Calculations on Ag_Pb (site 1 of 2) in Pb2ZrNbO6 [R3m] (site fraction 1/8) with BEEF-vdW (remark: doubtful: it includes the strain energy of another functional's geometry) yield a substitution energy of 0.01 eV.
With SevenNet-l3i5 (machine-learned potential), we obtain for Cd_Mn in L21 Co2MnGa (site fraction 1/8) a substitution energy of 2.03 eV.
Calculations on the (100) surface of LaRhSn2 [Cmcm] (4.5 Å film) with HSE12s yield a calculated band gap of 0.00 eV.
Calculations on AlSiS3 [P-31m] with rev-vdW-DF2 yield a mean atomic volume of 19.5 Å3/atom.
Calculations on a nanosheet of indium sulphide [Pbam] (2 monolayers) with r2SCAN+D3(BJ)-ATM yield a calculated band gap of 2.05 eV. Experimentally, bulk In2S3 (beta, tetragonal, I41/amd) has a band gap of 2.0 eV (single crystal, optical absorption).
With r²SCAN, we obtain for Mo substituting for Sc (14-fold site) in Sc4O [C2/c] (1 in 24) a lattice constant a of 6.361 Å, a b of 11.37 Å, a c of 5.257 Å, a ⟨d⟩ from the doped site to its 2 NNs of 2.199 Å and an atomic volume change ΔΩ/Ω0 of -2.048 %.
With PBEsol+SOC, we obtain for N_O in cesium auride oxide [P63/mmc] (site fraction 1/6) a total spin magnetic moment of the cell of 0.997 μB, a max. atomic spin moment ms of 0.635 μB and a largest magnitude of the atomic orbital moment μL of 0.000 μB.
Calculations on a neutral As vacancy in BaNbNiAs2 [I-4m2] (25-atom cell, from the pure elements) with r2SCAN+rVV10 yield an energy of formation of 3.25 eV.